HSEsol gives spinel-type K₂Zn(CN)₄ an aggregate shear modulus of 4.67 GPa, a polycrystalline Young's modulus E of 12.9 GPa, an orientation-averaged Poisson's ratio of 0.384, an elastic stiffness coefficient c11 of 26.9 GPa, an elastic stiffness coefficient c12 of 14.4 GPa and an elastic stiffness coefficient c13 of 14.4 GPa. DD-RSH-CAM gives orthorhombic SiP (#36) (cell and ions relaxed in r2SCAN+rVV10) a computed E_gap of 1.97 eV. As measured, SiP (Cmc21) has a band gap of 1.71 eV.